DFT results

Formula & Symmetry & System & Method & Result & measured \\
\hline
tetragonal BaMg$_2$Cd$_2$Te$_5$ & P$\bar{4}$m2, No. 115 & - & r²SCAN & mean atomic volume 35.1 Å3/atom & - \\
orthorhombic GeSi$_7$O$_{16}$ & Cmmm, No. 65 & - & HSE06 & magnetic moment per atom 0.00 Bohr magnetons per atom & - \\
orthorhombic BiCuSe$_2$ & Pnma, No. 62 & - & HSE06+D3 & mean atomic volume 23.6 Å3/atom & - \\
(110) tetragonal CuBe$_2$AlSe$_4$ surface & I$\bar{4}$, No. 82 & - & r²SCAN & γ$_{surf}$ 0.86 J/m^2 & - \\
rhombohedral CdAl$_2$O$_4$ & R$\bar{3}$, No. 148 & wavelength: 213, thickness: 1000, diameter: 30, bias: 2, gap: HSE06, bands: semilocal & a photodiode's simulation (drift-diffusion, with HSE06's gap and AMSET on r2SCAN's bands) & photodetector bandwidth 10.75 GHz; QE at 213 nm 100 %; bandwidth-efficiency product 10.75 GHz; saturation photocurrent density 802.4 A/cm² & - \\
aragonite CaCO$_3$ & Pnma, No. 62 & temperature: 300 & Boltzmann equation in r2SCAN & κ$_l$,avg at T = 300 K (r²SCAN) 2.48 W/(m·K); r2SCAN BTE phonon thermal conductivity κ$_{ph}$ in the direction of poorest heat conduction at 300 K 2.40 W/(m·K); lattice thermal conductivity anisotropy ratio κ$_{max}$/κ$_{min}$ at 300 K (BTE, r2SCAN) 1.06; r2SCAN Boltzmann-equation mean phonon linewidth relative to frequency at 300 K 5.00 %; coherence fraction κ$_C$/(κ$_P$ + κ$_C$) at 300 K from r2SCAN BTE calculations 20.00 % & thermal conductivity = 2.23 W/(m K) (aragonite, polycrystal, 298 K) \\
monoclinic TiSi$_5$O$_{12}$ & C2, No. 5 & - & GW (G0W0 from r2SCAN) & computed VBM–CBM gap 8.27 eV & - \\
monoclinic AlSi$_2$ON$_3$ & P2$_1$/m, No. 11 & - & r²SCAN & computed VBM–CBM gap 4.34 eV & AlSi2ON3 (beta-sialon, P63/m): band gap = 6.2 eV (ceramic) \\
WNiB & Cmcm & - & PBEsol & computed VBM–CBM gap 0.00 eV & - \\
monoclinic Cd$_2$ZnBe$_7$Te$_{10}$ & C2, No. 5 & - & r2SCAN+rVV10 & formation enthalpy -0.45 eV/atom & - \\
orthorhombic K$_8$Ag$_4$InAl$_3$As$_8$ & Pccm, No. 49 & - & r2SCAN+rVV10 & G 18 GPa; E 45 GPa & - \\
beta-PbO$_2$ & P4$_2$/mnm, No. 136 & - & HSE06 with spin-orbit coupling & bandgap calculated using HSE06 with SOC 0.03 eV; E$_{inv}$ (HSE06, negative for inverted bands) 0.17 eV & - \\
tetragonal K$_2$Ag & I4/mcm, No. 140 & - & r²SCAN & mean atomic volume 40.5 Å3/atom & - \\
rhombohedral Mg$_3$Cd$_5$Se$_{16}$ & R$\bar{3}$, No. 148 & temperature: 600, bands: hse06, carriers: holes, doping: 19 & derived from AMSET without the carriers' screening of phonons (r2SCAN's bands fitted to HSE06's, with spin-orbit coupling), and from the phonons' Boltzmann equation (r2SCAN+rVV10) & p-type zT_max at 600 K with κ$_{lat}$ extrapolated from 300 K 0.83 & - \\
tetragonal P$_2$O$_5$ & P4$_1$2$_1$2, No. 92 & - & r²SCAN & ρ 3.38 g/cc; energy relative to the most stable decomposition products 28 meV per atom; energy of cohesion 5.06 eV/atom & P4O10 (H-form, R3c): density = 2.3 g/cm³; P4O10 (phase not stated): cohesive energy = 1612.8 kcal/mol (298 K, crystalline, thermochemical) \\
tetragonal WFe$_2$B$_2$ & P4/mbm, No. 127 & - & r²SCAN & maximum on-site magnetic moment 2.61 μ_B; magnetisation μ$_{0M}$ 0.00 T; magnitude of the spin polarization at the Fermi level 0.00 %; energy of the lowest non-ferromagnetic order relative to the ferromagnetic state -47.3 meV per magnetic atom & - \\